[BLYP] Hg2SO4 (P2/c): lattice constant a = 6.350 Å, lattice constant b = 4.846 Å, lattice constant c = 8.949 Å, cell angle β = 92.61 degrees; vs expt.: a = 6.28, b = 4.427, c = 8.367 Å (X-ray diffraction, on the paper's own axes)
[HSE06+D3] δ-AlO(OH) (Pmn2₁): lattice constant a = 2.811 Å, lattice constant b = 4.193 Å, lattice constant c = 4.676 Å; vs expt.: a = 2.83 Å (single crystal, 295 K, single-crystal X-ray diffraction, on the paper's own axes)
[rev-vdW-DF2] RbCuZrS₃ (Cmcm): lattice constant a = 3.751 Å, lattice constant b = 14.534 Å, lattice constant c = 9.783 Å; vs expt.: a = 3.76 Å (single crystal, 293 K, single-crystal X-ray diffraction, on the paper's own axes)
[r2SCAN0] hcp Y: lattice constant a = 3.645 Å, lattice constant c = 5.918 Å; vs expt.: a = 3.66 Å (hcp, 298 K)
[BEEF-vdW] EuZn2P2 (P-3m1): lattice constant a = 4.108 Å, lattice constant c = 6.963 Å; vs expt.: a = 4.086, c = 7.006 Å (single crystal, 293 K, single-crystal XRD)
[optB86b-vdW] Nowotny–Juza LiZnP: lattice constant a = 5.716 Å; vs expt.: a = 5.76 Å (filled zincblende)
[r²SCAN] α-SnS (Pnma): lattice constant a = 11.337 Å, lattice constant b = 3.960 Å, lattice constant c = 4.554 Å; vs expt.: a = 11.4, b = 4.091, c = 4.21 Å (diffraction, on the paper's own axes)
[revTPSS] chalcopyrite ZnGeP₂ (I4̄2d): lattice constant a = 5.455 Å, lattice constant c = 10.736 Å; vs expt.: a = 5.465, c = 10.708 Å (chalcopyrite, single crystal)
[r2SCAN+rVV10] chalcopyrite AgGaSe2 (I-42d): lattice constant a = 5.989 Å, lattice constant c = 10.919 Å; vs expt.: a = 5.985, c = 10.9 Å (chalcopyrite, 298 K)
[AM05] xenotime YbPO₄: lattice constant a = 6.862 Å, lattice constant c = 5.990 Å; vs expt.: a = 6.824, c = 5.98 Å (zircon)
[PBE+D3] KAsSe₂ (Cc): lattice constant a = 7.702 Å, lattice constant b = 10.355 Å, lattice constant c = 12.641 Å, cell angle β = 108.63 degrees
[B3LYP] Rb4Ge(P2S6)2 (C2/c): lattice constant a = 13.341 Å, lattice constant b = 8.587 Å, lattice constant c = 24.607 Å, cell angle β = 102.45 degrees
[r²SCAN] α-Hf: lattice constant a = 3.198 Å, lattice constant c = 5.047 Å; vs expt.: a = 3.19 Å (hexagonal)
[LDA] W₁₀O₂₉ (P2/m): lattice constant a = 11.987 Å, lattice constant b = 3.760 Å, lattice constant c = 23.463 Å, cell angle β = 94.48 degrees; vs expt.: a = 12.08, b = 3.782, c = 23.62 Å (polycrystal, powder X-ray diffraction, on the paper's own axes)
[BLYP] BaFeF₄ (Cmc2₁): lattice constant a = 4.350 Å, lattice constant b = 15.318 Å, lattice constant c = 5.919 Å; vs expt.: a = 4.24, b = 14.873, c = 5.834 Å (diffraction, on the paper's own axes)
[revPBE] BeAl6O10 (P21/c): lattice constant a = 9.065 Å, lattice constant b = 14.047 Å, lattice constant c = 9.704 Å, cell angle β = 90.02 degrees
[vdW-DF2] Mg7Si4O14(OH)2 (C2): lattice constant a = 10.393 Å, lattice constant b = 11.831 Å, lattice constant c = 5.771 Å, cell angle β = 126.35 degrees
[LAK] delta-NbNi₃: lattice constant a = 4.283 Å, lattice constant b = 5.143 Å, lattice constant c = 4.586 Å; vs expt.: a = 4.26, b = 5.116, c = 4.565 Å (diffraction, on the paper's own axes)
[r²SCAN] ZrIr (Pm-3m): lattice constant a = 3.292 Å; vs expt.: a = 3.318 Å (diffraction)
[r2SCANh] V₅Ge₃ (I4/mcm): lattice constant a = 9.662 Å, lattice constant c = 4.837 Å; vs expt.: a = 9.566, c = 4.841 Å (polycrystal, powder X-ray diffraction)
[r2SCAN+rVV10] BaV₆O₁₁ (P6₃/mmc): lattice constant a = 5.790 Å, lattice constant c = 13.174 Å
[B3LYP] zircon (ZrSiO₄): lattice constant a = 6.658 Å, lattice constant c = 6.013 Å; vs expt.: a = 6.614, c = 5.985 Å (diffraction)
[vdW-DF3-opt2] LaCuOSe (P4/nmm): lattice constant a = 4.049 Å, lattice constant c = 8.688 Å; vs expt.: a = 4.067, c = 8.797 Å (diffraction)
[vdW-DF2] θ-Fe₃C: lattice constant a = 5.125 Å, lattice constant b = 6.885 Å, lattice constant c = 4.618 Å; vs expt.: a = 5.084, b = 6.757, c = 4.518 Å (320 K, diffraction, on the paper's own axes)